Simulation summary

| Formula | Space group | expt. | Theory | Remark | Theoretical E<sub>g</sub> [eV] |
|---|---|---|---|---|---|
| NaTmGe2O6 | C2/c | - | HSE06 | 4f levels left out | 5.43 |
| cerium americium vanadium oxide CeAmV<sub>2</sub>O<sub>8</sub> | I-4m2 | - | HSE06 | - | 1.75 |
| Cs<sub>2</sub>HgSb<sub>4</sub>S<sub>8</sub> | P-1 | - | HSE06 | - | 2.50 |
| zircon-type PrVO<sub>4</sub> | - | band gap = 3.06 eV (optical absorption) | HSE06 | 4f levels left out | 4.53 |
| BaVO<sub>2</sub>(PO<sub>4</sub>) | P2<sub>1</sub>/c | - | HSE06 | - | 4.10 |
| lithium lead manganese oxide LiPbMnO<sub>4</sub> | Imma | - | HSE06 | - | 1.93 |
| Mg<sub>2</sub>As<sub>2</sub>O<sub>5</sub> | P-1 | - | HSE06 | - | 4.20 |
| TiRhGe | Pnma | - | r2SCAN | - | 0.00 |
| thallium copper osmium oxide TlCuOsO<sub>5</sub> | C2/c | - | HSE06 | - | 0.00 |
| Ca2CoIrO6 | P-1 | - | HSE06 | - | 1.43 |
| H2SO4 | C2/c | - | r2SCAN+rVV10 | - | 7.03 |
| C<sub>11</sub>H<sub>11</sub>N<sub>3</sub>O<sub>2</sub> | Cc | - | HSE06 | - | 3.96 |
| Ti<sub>3</sub>Pt<sub>2</sub>Ga<sub>3</sub> intermetallic | P-62m | - | r2SCAN | - | 0.00 |
| EuV<sub>2</sub>O<sub>6</sub>(IO<sub>3</sub>) | Pbcm | - | r2SCAN | - | 0.36 |
| cubic SrMn<sub>7</sub>O<sub>12</sub> | - | - | HSE06 | - | 0.00 |
| Ce<sub>2</sub>CrRhP<sub>2</sub>O<sub>2</sub> | P-4m2 | - | HSE06 | - | 0.00 |
| lithium uranium plutonium bromide Li<sub>2</sub>UPuBr<sub>8</sub> | P2/m | - | r2SCAN+U | - | 0.36 |
| tetragonal CsN<sub>3</sub> | I4/mcm | - | HSE06 | - | 5.49 |
| cesium palladium sulfide Cs<sub>2</sub>Pd<sub>3</sub>S<sub>4</sub> | Fmmm | - | HSE06 | - | 2.35 |
| Ca<sub>2</sub>BiO<sub>2</sub>(AsO<sub>4</sub>) | Cmc2<sub>1</sub> | - | HSE06 | - | 4.53 |
| MnAg<sub>2</sub>Au<sub>9</sub> intermetallic | P4/mmm | - | HSE06 | - | 0.00 |
| Cs<sub>2</sub>TcOBr<sub>5</sub> | I4mm | - | r2SCAN+rVV10 | - | 0.79 |
| SiTeI | C2/m | - | HSE06 | - | 1.80 |
| Ca4PtGa | C2/c | - | r2SCAN | - | 0.00 |
| cerium cobalt tin hydride CeCoSnH<sub>2</sub> | P6<sub>3</sub>/mmc | - | HSE06 | - | 0.00 |
| SrHf(PO4)2 | P-3 | - | HSE06 | - | 6.38 |
| Ag<sub>2</sub>SbPS<sub>4</sub> | Cm | - | HSE06 | - | 1.94 |
| potassium sodium bismuth phosphide K<sub>4</sub>Na<sub>2</sub>BiP | P-6m2 | - | HSE06 | - | 0.49 |
| Ba3CaPt2O9 | C2/c | - | HSE06 | - | 0.65 |
| scandium ruthenium silicide Sc<sub>5</sub>Ru<sub>6</sub>Si | Immm | - | r2SCAN | - | 0.00 |
| Ca2EuIrO6 | R-3 | - | HSE06 | - | 0.95 |
| V<sub>3</sub>Co<sub>4</sub>Zn intermetallic | P4/mmm | - | r2SCAN | - | 0.00 |